Computed values

Co2ZrSi2 in I4/mmm, no. 139, ruthenium dopant on a cobalt site (Ru_Co), 1 in 10 | PBEsol | density of electronic states g(E) within roughly 0.4 eV on either side of the Fermi level: 0.558 states/eV per atom
Mn3Al in Fm-3m, (110) surface, 8.1 Å film | LDA (remark: not the ground state; doubtful) | WF: 4.85 eV
LaTiSi2(010) surface in Pmc21, no. 26, 18.9 Å film | PBE | surface energy σ: 0.98 J/m2
ordered In0.5Ga0.5Se, lead dopant on an indium site (Pb_In) in a sheet, 1 in 8 | r2SCAN (remark: doubtful) | VBM depth below vacuum: 4.94 eV
NiCu3 in Pmmm, (110) surface, 6.2 Å film | MEAM (force field) | surface energy σ: 1.24 J/m2
LaLuO3 in P3m1, (11-20) surface, 3.8 Å film | HSE06@PBE | theoretical direct gap Eg,dir: 4.607 eV; vs experimental value: LaLuO3 (Pnma): optical gap 5.6 eV (at an unstated temperature, on a single crystal)
TiTaNbAl9 in Cm, no. 8 | PET-OMAD-S (machine-learned potential) | mean atomic volume: 15.6 Å³/atom
Hg2Zn4S5Se in Cm, neutral Hg vacancy (next to 3 S and 1 Se), 36-atom cell, from the pure elements | SevenNet-l3i5+D3(BJ) (machine-learned potential) | formation energy E_f: 1.77 eV
AlN, (110) film, about 11 Å thick | PBEsol | theoretical direct gap Eg,dir: 2.675 eV
ordered Ta0.5Nb0.5P in Imm2, no. 44, zirconium dopant on a tantalum site (Zr_Ta), 1 in 9 | r2SCAN | unit-cell parameter a: 3.330 Å | cell length b: 3.346 Å | lattice parameter c: 11.48 Å | average bond length at the dopant site (6 nearest neighbors): 2.590 Å | ΔV/V (per-atom volumes): 0.853 %
GaAl4P2Sb3 in R3m, no. 160 | PBEsol | unit-cell parameter a: 4.154 Å | lattice parameter c: 51.01 Å | mass per unit volume: 3.953 g cm⁻³ | ⟨dNN⟩: 2.497 Å | closest atom–atom distance: 2.374 Å
BaSrBi in Imm2, no. 44 | PET-MAD-S 1.6+D3(BJ) (machine-learned potential) | ΔEf: -0.99 eV atom⁻¹